Simulation summary

A15 Mo3Ge
functional: vdW-DF-cx
calculated E_g: 0.00 eV
measured: band gap = 0 eV (A15, a metal, no gap)

NbW3 [Pm-3n]
functional: r²SCAN
calculated E_g: 0.00 eV

Mg3STe2 [P-3m1, no. 164]
functional: WC
calculated E_g: 0.47 eV

MgO2 [Cmcm, no. 63]
functional: r²SCAN
calculated E_g: 2.20 eV
measured: MgO2 (Pa-3): optical gap = 4.41 eV (nanostructure, UV-Vis absorption)

CaMn2As2 [P-3m1], +1% biaxial strain in the (0001) plane
functional: HSE06
remark: not the ground state; doubtful
calculated E_g: 0.25 eV

FeGaGe [P4/nmm, no. 129]
functional: HSE06
calculated E_g: 0.00 eV

Hf3TaN4 [Pmm2], +2.25% uniaxial strain along [100], other dimensions held
functional: HSE06
calculated E_g: 0.00 eV

BaSe2 [I4/mcm, no. 140], using the CaSe2 cell parameters
functional: HSE06
calculated E_g: 1.73 eV